Calculated properties

CuSiO3 in Pmma, Ti_{Si} center, 25% Ti doping by CAM-B3LYP (remark: not the ground state) → calculated largest energy gap near the Fermi level 6.936 eV, calculated E_LUMO − E_HOMO 6.936 eV, total spin magnetic moment of the cell 4 Bohr magnetons, largest local spin magnetic moment μ_spin 0.776 Bohr magnetons; vs expt.: undoped CuSiO3 (dehydrated dioptase, R-3): band gap = 3.52 eV (powder, 300 K, UV-VIS reflectance)